Task: estimate the PBEsol result for 4H-SiC (space group P63mc) (initially P63mc, polymorph 2) (remark: doubtful: it includes the strain energy of another functional's geometry).
Answer: energy of formation -0.3 eV/atom
Experimentally, it has a formation enthalpy of -66.6 kJ/mol, or -0.345 eV/atom (4H).

Q: What does PBE give for a two-dimensional crystal of ordered Sn0.5Ge0.5Se (+2% uniaxial strain along the shortest lattice vector, other dimensions fixed)?
A: The energy relative to the unstrained cell is 2.083 meV/atom and the uniaxial stress, positive in tension is 0.784 N/m.

Q: What does HSE06 give for A-type Sm2O3 (at the lattice parameters of Nd2O3)?
A: The net moment is 2.0 μB/atom.

Task: estimate the PET-MAD-S 1.6 (machine-learned potential) result for Au3InGa2C3 (space group P-62m).
Answer: bulk modulus 121 GPa

Task: estimate the BLYP result for wurtzite AlP (space group P63mc) (-1% uniaxial strain along [1-100]).
Answer: volume 22 Å³/atom

Task: estimate the SevenNet-l3i5 (machine-learned potential) result for Ca2ZrTiO6 (space group P4/mmm).
Answer: lowest optical phonon at the zone centre (negative if imaginary) -212.7 cm⁻¹

Task: estimate the PET-MAD-S 1.6+D3(BJ) (machine-learned potential) result for cubic Ba2BiTaO6 (-0.75% uniaxial deformation along [001]) (remark: without LO-TO splitting).
Answer: top optical phonon 796 cm-1

Q: What does HSE06+D3(BJ) give for TiSiC2 (space group P3m1)?
A: The theoretical smallest direct gap is 1.970 eV.

Task: estimate the HSE06@PBE result for wurtzite CdS (-1% uniaxial deformation along [11-20]).
Answer: theoretical band gap 2.1 eV
Measurements on unstrained CdS (P63mc) find a band gap of 2.42 eV.

Q: What does GLLB-SC give for a sheet of Hf2ZrS6?
A: The theoretical smallest direct gap is 2.393 eV.

Task: estimate the PBEsol result for Ti2CrN3 (space group C2/m).
Answer: volume 9 Å³/atom

Task: estimate the HSE06@PBE result for α-Ga2O3 (space group R-3c).
Answer: theoretical smallest direct gap 4.167 eV
When it is measured, the smallest direct gap is 5.3 eV (α (corundum)).

Task: estimate the LAK result for Nb6CN2 (space group P312).
Answer: density of states within about 0.4 eV of the Fermi level 0.324 states/eV per atom

Task: estimate the PBE result for tetrataenite (FeNi).
Answer: net moment 1.6 μB/atom
In the lab, Fe0.5Ni0.5 (alloy, Fm-3m) shows a saturation moment per atom of 1.69 μB (experimental value quoted from Swartzendruber et al.).

Task: estimate the AM05 result for S (space group P3221) (remark: doubtful: it relaxed to a cell whose proportions differ from the given one's by over 8%).
Answer: volume 30 Å³/atom
Experiment gives S (Fddd) a volume of 25.78 Å³/atom (diffraction).

Q: What does MACE-MPA-0+D3(BJ) (machine-learned potential) give for Mg2HgZn3S6 (space group P3m1)?
A: The energy of formation is -0.9 eV/atom.